Computed values

We ran DFT (PBEsol) on CdCu3O4 (Pm) and found that its ρ_calc is 6.418 g cm⁻³, its ⟨d_NN⟩ is 1.941 Å, its a is 5.192 Å, its unit cell dimension b is 3.318 Å, its c-axis lattice parameter is 5.565 Å and its β (conventional cell) is 97.87 degrees. We ran PBE+U on SrGd2Tl2P4 (Pnnm) and found that its E_form is -0.80 eV/atom. We ran r²SCAN+rVV10 on ZrPdS4 (P2/m) ((100) biaxial strain, ε = +2.4%) (remark: without LO-TO splitting) and found that its highest Γ-point phonon frequency is 328 cm^-1. We ran HSE06@PBE on LiNbO2 (P6_3/mmc) ((0001) biaxial strain, ε = +0.5%) and found that its calculated electronic band gap is 2.33 eV. We ran DFT-LDA on Nb3V3Sn2 (R32) and found that its near-Fermi-level density of states (DOS, window half-width ≈ 0.2 eV) is 1.369 states/eV per atom. We ran GLLB-SC on ScInAlN3 (P3m1) and found that its calculated direct band gap is 3.957 eV. When HfTi3O8 (Cmmm) is calculated with PET-OMat-S (machine-learned potential), the V/N is 11.2 Å³/atom. We ran PBEsol+U on CrF2 (P2_1/c) ((100) biaxial strain, ε = -1.2%) and found that its maximum local spin moment is 3.102 Bohr magnetons. In experiments on unstrained CrF2 (distorted rutile, P21/c), the ordered moment is 4 μB (for Cr). When Ti2Ru3RhAl2 (P4/mmm) (+2% (001) biaxial strain, out-of-plane dimension fixed) is calculated with SCAN, the near-Fermi-level density of states (DOS, window half-width ≈ 0.2 eV) is 0.330 states/eV per atom. When a 2D sheet of InGaS2 (+0.5% in-plane biaxial strain) is calculated with optB86b-vdW, the hole eff. mass (directional harmonic avg.) is 3.529 m₀, the strain energy per atom is 0.300 meV per atom and the average in-plane stress (tensile positive) is 0.439 N/m. We ran r2SCAN meta-GGA on Ga3AlAsSb3 (P3m1) (remark: doubtful: it includes the strain energy of another functional's geometry) and found that its E_form is -0.26 eV/atom. We ran DFT-LDA on Hg2STe (R3m) (+1.5% [11-20] uniaxial strain, lateral dimensions fixed) and found that its calculated electronic band gap is 0.00 eV. We ran r2SCAN meta-GGA on Y3Sc2AlN6 (Cm) (+1.6% biaxial strain in the (100) plane, other dimensions held) and found that its strain energy per atom is 8.573 meV per atom and its direction-averaged in-plane stress σ_ip (positive for tension) is 6.767 GPa. We ran HSE06@PBE on MgSnO2 (Pm) and found that its calculated direct band gap is 2.533 eV. We ran r²SCAN+D3(BJ) on KBH8O7 (P-1) (remark: doubtful: it includes the strain energy of another functional's geometry) and found that its E_form is -1.31 eV/atom. We ran PET-OMat-S (machine-learned potential) on PdMoS4 (Imma) and found that its E_form is -0.30 eV/atom. We ran r2SCAN meta-GGA on NaBO2 (P21/c) and found that its V/N is 12.7 Å³/atom. Measurements on NaBO2 (R-3c) find a volume of 11.08 Å³/atom (diffraction). We ran DFT (PBE) on KPtS6I (P-31m) (remark: doubtful: it includes the strain energy of another functional's geometry) and found that its total energy with respect to the P312-ordered phase is 9.110 meV per atom. When AlN (Fm-3m) is calculated with DFT (PBE), the modulus of rigidity (Hill average) is 215.4 GPa, the E_Hill is 503.3 GPa, the elastic constant C11 is 426.7 GPa, the elastic constant C12 is 166.1 GPa and the elastic constant C44 is 301.6 GPa. As measured, AlN (P63mc) has a shear modulus of 127 GPa (typical polycrystalline ceramic, density 3.23 g/cm3). As measured, AlN (hexagonal, P63mc) has a Young's modulus of 310 GPa. We ran MACE-MPA-0 (machine-learned potential) on LuAlO3 (Cm) and found that its V/N is 12.0 Å³/atom. When Fe2Co3Ni3 (Fmmm) is calculated with MACE-MPA-0 (machine-learned potential), the V/N is 11.2 Å³/atom. We ran HSE06 hybrid DFT on rock salt KH and found that its calculated direct band gap is 4.459 eV. We ran r2SCAN meta-GGA on LiZn (Pm-3m) and found that its calculated electronic band gap is 0.00 eV. When CaZrO3 (P3m1) (-1% biaxial strain in the (0001) plane) is calculated with rigid-ion Morse (force field), the V/N is 12.8 Å³/atom. In experiments on unstrained CaZrO3 (Pm-3m), the volume is 12.99 Å³/atom (diffraction). When Si5C3Ge2 (I-4m2) (under uniaxial strain of +1.2% in the [001] direction) is calculated with DFT (PBE), the near-Fermi-level density of states (DOS, window half-width ≈ 0.2 eV) is 0.211 states/eV per atom and the uniaxial stress (tension positive) is 1.981 GPa. We ran r2SCAN meta-GGA on HfZrO4 (P-4m2) (remark: doubtful: it includes the strain energy of another functional's geometry) and found that its E_form is -3.82 eV/atom. When Al2SeS (P-6m2) is calculated with PBE+D3(BJ), the compression modulus is 33 GPa. When InLiSe (P4/mmm) is calculated with DFT (PBEsol), the compression modulus is 29 GPa. When TiNbSi2 (Cmmm) ((001) biaxial strain, ε = +2.4%) is calculated with PBE+SOC, the calculated electronic band gap is 0.00 eV. We ran DFT (PBE) on RuCoPtSi6 (Fmm2) and found that its a is 5.461 Å, its unit cell dimension b is 5.467 Å, its c-axis lattice parameter is 17.74 Å, its ρ_calc is 6.567 g cm⁻³ and its ⟨d_NN⟩ is 2.383 Å. When HfSSe (P3m1) (shear strain of +4.5% between the [1-100] and [11-20] directions) is calculated with DFT-LDA, the calculated electronic band gap is 0.24 eV. When polar orthorhombic ZrO2 is calculated with DFT (PBEsol), the V/N is 11.2 Å³/atom. When ZrO2 (Pca21) is measured, the volume is 11.28 Å³/atom (diffraction).